DFT results

1. TaSi$_{2}$C$_{3}$ [P3m1], (0001) in-plane biaxial strain of -0.5%: PBEsol out-of-plane strain ε$_{⊥}$ for the (0001) orientation 0.231 %
2. wurtzite BP: r²SCAN computed band gap 1.20 eV [observed: BP (adamantine, F-43m): band gap 2.0 eV (300 K)]
3. hcp Nb [P6$_{3}$/mmc]: PBE V/N 18.6 Å³ per atom [observed: Nb (Im-3m): volume 18.07 Å³/atom (diffraction)]
4. ordered Cd$_{0.6}$Mg$_{0.4}$S$_{0.8}$Se$_{0.2}$ [R3m]: r²SCAN (remark: doubtful: it includes the strain energy of another functional's geometry) heat of formation -1.11 eV atom⁻¹
5. TiSi$_{6}$C$_{7}$ [R3m], under uniaxial strain of +1.5% in the [0001] direction: PBEsol V/N 10.8 Å³ per atom
6. Pt2GeSi [P21/m]: WC (remark: doubtful: it includes the strain energy of another functional's geometry) heat of formation -0.60 eV atom⁻¹
7. TiPtS$_{2}$Se$_{2}$, two-dimensional crystal, using the SnPtS$_{2}$Se$_{2}$ cell parameters: r²SCAN (remark: doubtful) ionization energy 6.08 eV
8. ordered CsSnCl$_{1.5}$Br$_{1.5}$ [P4mm], under uniaxial strain of -0.8% in the [100] direction: PBE energy relative to the unstrained structure 0.394 meV per atom, applied uniaxial stress (σ > 0 for tension) -0.364 GPa
9. La$_{3}$TiAl$_{2}$O$_{9}$ [P4/mmm]: PBEsol heat of formation -3.39 eV atom⁻¹
10. ordered InSb$_{0.25}$P$_{0.75}$ [P$\bar{4}$3m], (001) in-plane biaxial strain of +0.8%: GFN1-xTB (tight binding) energy relative to the unstrained structure 0.628 meV per atom, average in-plane normal stress (+ tensile, − compressive) 0.456 GPa
11. VB$_{2}$ [P6$_{3}$/mmc], under 8 GPa: PBE computed band gap 0.00 eV [observed: VB2 (P6/mmm) at ambient pressure: band gap 0 eV (a metal, no gap)]
12. AgScO2 [R-3m]: LDA V/N 11.9 Å³ per atom
13. bcc V: RPBE DOS near E$_{F}$ (about ±0.2 eV) 1.839 states/eV per atom, mean Fermi speed 3.776 10⁵ m/s
14. alpha-SnO, under biaxial strain of -2.25% in the (001) plane, other dimensions fixed: PBE+D3 lowest zone-centre optic mode frequency (negative when imaginary) 107.5 cm-1
15. ordered Ge$_{0.25}$Si$_{0.75}$C [P3m1], under 10 GPa: PBE relative change in volume ΔV/V$_{0}$ -4.638 %
16. ordered W$_{0.5}$Mo$_{0.5}$ [P2/m], (001) in-plane biaxial strain of +2%: PBEsol V/N 15.9 Å³ per atom